DFT results

Within TASK, GaB$_2$NP$_2$ (No. 156) (at the lattice parameters of GaB$_2$NAs$_2$) is found to have a calculated band gap of 1.15 eV. In the lab, AgAlS2 (I-42d) shows a band gap of 3.13 eV (single crystal, room-temperature gap). chalcopyrite AgAlS$_2$ (No. 122) was studied in DD-r2SCANH, where its calculated band gap equals 3.63 eV. Within HISS+SOC, Au3Ga2B (Pmm2) is found to have a calculated band gap of 0.00 eV. Within HSE06, BaGa$_2$Se$_2$Te$_2$ (No. 66) is found to have a calculated band gap of 1.88 eV. Within r2SCAN+D3(BJ), BeCd$_2$S$_2$Se (No. 44) is found to have a calculated band gap of 1.74 eV. Within HSE06, Y$_4$Hf$_3$ZrP$_4$ (yttrium hafnium zirconium phosphide) (No. 12) is found to have a calculated band gap of 0.00 eV. Within r²SCAN, ordered Zr$_{0.75}$Ti$_{0.25}$Si (No. 6) is found to have a calculated band gap of 0.00 eV. KRb2BiF6 (R3) was studied in HSE06, where its calculated band gap equals 6.20 eV. ordered GaTe$_{0.75}$Se$_{0.25}$ (No. 156) was studied in HSE06+D3, where its calculated band gap equals 1.10 eV. GeHf$_3$C$_3$Sn (No. 25) was studied in r2SCAN+rVV10, where its calculated band gap equals 0.00 eV. Within HSE06, CdMg$_2$S$_2$Se (No. 160) is found to have a calculated band gap of 2.56 eV. Within HSE06, Sn$_3$S$_4$Te$_2$ (No. 156) is found to have a calculated band gap of 0.00 eV. KRbLi$_2$I$_4$ (potassium rubidium lithium iodide) (No. 38) was studied in HSE06, where its calculated band gap equals 4.82 eV. In the lab, VC0.5 (alloy, orthorhombic, Pbcn) shows a band gap of 0 eV (a metal, no gap). ε-Fe2N-type V$_2$C was studied in SOGGA11, where its calculated band gap equals 0.00 eV. BeCd$_3$Se$_4$ (beryllium cadmium selenide) (No. 215) was studied in BEEF-vdW, where its calculated band gap equals 1.06 eV. Within rev-vdW-DF2, Pt$_2$AgGa$_2$ intermetallic (No. 164) (at the lattice parameters of Pt$_2$ZnGa$_2$) is found to have a calculated band gap of 0.00 eV. Pt$_3$Cd intermetallic (No. 123) was studied in rev-vdW-DF2, where its calculated band gap equals 0.00 eV. Within optB86b-vdW+SOC, Pd7Li (Fm-3m) is found to have a calculated band gap of 0.00 eV. Within HSE06, VGaF$_6$ (vanadium gallium fluoride) (No. 148) (ε$_{biax}$ = +2.25% in the (0001) plane, all other strains zero) is found to have a calculated band gap of 3.69 eV. Measurements on AgGaO2 (R-3m) find an optical gap of 2.38 eV (optical onset). Within HSE06, α-AgGaO$_2$ (No. 166) is found to have a calculated band gap of 2.03 eV. InAl$_3$N$_2$As$_2$ (No. 156) (at the lattice parameters of GaAl$_3$N$_2$As$_2$) was studied in PBEsol, where its calculated band gap equals 0.00 eV. Within r²SCAN, BaCdS$_2$O$_8$ (No. 148) (at the lattice parameters of BaMgS$_2$O$_8$) is found to have a calculated band gap of 5.62 eV. Ti$_4$Al intermetallic (No. 87) (at the lattice parameters of Zr$_4$Al) was studied in HSE06, where its calculated band gap equals 0.00 eV. Within HSE06, K2BiO3F (I4mm) is found to have a calculated band gap of 1.17 eV. Within HSE06, InGa$_4$PSb$_4$ (No. 82) (at the lattice parameters of InAl$_4$PSb$_4$) is found to have a calculated band gap of 0.80 eV. In experiments on ZnSnP2 (I-42d), the band gap is 1.45 eV (chalcopyrite, 300 K, direct, undoped). Within DD-r2SCANH+SOC, chalcopyrite ZnSnP2 (I-42d) is found to have a calculated band gap of 1.70 eV. Within HSE06, SrCaAuSb (F-43m) (+1.5% uniaxial strain along [100]) is found to have a calculated band gap of 0.61 eV. Within optB86b-vdW, 4Hb-TaS$_2$ is found to have a calculated band gap of 0.00 eV. Measurements on ZrSe2 (P-3m1) find a band gap of 1.12 eV (single crystal, optical absorption). ZrSe$_2$ (zirconium selenide) (No. 166) was studied in GW (G0W0@HSE06), where its calculated band gap equals 1.24 eV. W$_2$Ru$_3$Ir$_3$ intermetallic (No. 38) was studied in optB86b-vdW, where its calculated band gap equals 0.00 eV. PbSi$_5$C$_6$ (No. 115) was studied in HSE06, where its calculated band gap equals 1.58 eV. ordered Ge$_{0.5}$Sn$_{0.5}$S (No. 38) was studied in r²SCAN, where its calculated band gap equals 0.51 eV.